Computed values

DFT-r2SCAN run on orthorhombic sodium germanate (#36) (remark: without LO-TO splitting) finished: top zone-centre optical mode = 802 cm-1
DFT-r2SCAN run on monoclinic SmBi(PO4)2 (#4) (remark: without LO-TO splitting) finished: top zone-centre optical mode = 1088 cm-1
DFT-HSE06 run on LiPb3BiO5 (Cm) (remark: without LO-TO splitting) finished: top zone-centre optical mode = 672 cm-1
r2SCAN+rVV10 run on rhombohedral NaScSe2 (#166) (remark: without LO-TO splitting) finished: top zone-centre optical mode = 291 cm-1
DFT-r2SCAN run on monoclinic KNa2B3O6 (#9) (remark: without LO-TO splitting) finished: top zone-centre optical mode = 1567 cm-1
r2SCAN+rVV10 run on cubic K4SrU3O12 (#229) (remark: without LO-TO splitting) finished: top zone-centre optical mode = 796 cm-1
DFT-r2SCAN run on tetragonal Sr2ZrGeO6 (#87) (remark: without LO-TO splitting) finished: top zone-centre optical mode = 826 cm-1
DFT-r2SCAN run on α-LiNbWO6 (remark: without LO-TO splitting) finished: top zone-centre optical mode = 974 cm-1
r2SCAN+rVV10 run on rhombohedral Th2GeN2Te2 (#166) (remark: without LO-TO splitting) finished: top zone-centre optical mode = 500 cm-1
DFT-r2SCAN run on orthorhombic calcium sulfate (#63) (remark: without LO-TO splitting) finished: top zone-centre optical mode = 1244 cm-1; vs experiment: highest zone-centre phonon = 1160 cm⁻¹ (Raman)
DFT-r2SCAN run on SrMgTaN3 (Cc) (remark: without LO-TO splitting) finished: top zone-centre optical mode = 878 cm-1
DFT-HSE06 run on monoclinic Mg3H4F2 (#12) (remark: without LO-TO splitting) finished: top zone-centre optical mode = 1249 cm-1
DFT-r2SCAN run on cubic ordered Rb0.25Na0.75MgF3 (#204) (remark: without LO-TO splitting) finished: top zone-centre optical mode = 470 cm-1
DFT-r2SCAN run on trigonal LiCuMgS2 (#156) (remark: without LO-TO splitting) finished: top zone-centre optical mode = 379 cm-1
DFT-r2SCAN run on rhombohedral NaLuO2 (#166) (remark: without LO-TO splitting) finished: top zone-centre optical mode = 510 cm-1
r2SCAN+rVV10 run on orthorhombic BaMgS2 (#36) (remark: without LO-TO splitting) finished: top zone-centre optical mode = 411 cm-1
DFT-r2SCAN run on trigonal LiCdGaF6 (#149) (remark: without LO-TO splitting) finished: top zone-centre optical mode = 559 cm-1
r2SCAN+rVV10 run on KNaCl2 (Imma) (remark: without LO-TO splitting) finished: top zone-centre optical mode = 215 cm-1
DFT-r2SCAN run on monoclinic dilithium hydrogen phosphate (#4) (remark: without LO-TO splitting) finished: top zone-centre optical mode = 3051 cm-1
DFT-r2SCAN run on tetragonal ScTiNbO6 (#102) (remark: without LO-TO splitting) finished: top zone-centre optical mode = 825 cm-1
DFT-r2SCAN run on monoclinic Na2Be3O4 (#5) (remark: without LO-TO splitting) finished: top zone-centre optical mode = 1005 cm-1
r2SCAN+rVV10 run on AlPO4 (C2221) (remark: without LO-TO splitting) finished: top zone-centre optical mode = 1210 cm-1
r2SCAN+D4 run on BiThO3(IO3) (Pc) (remark: without LO-TO splitting) finished: top zone-centre optical mode = 789 cm-1
DFT-HSE06 run on tetragonal BaPb2F6 (#139) (remark: without LO-TO splitting) finished: top zone-centre optical mode = 329 cm-1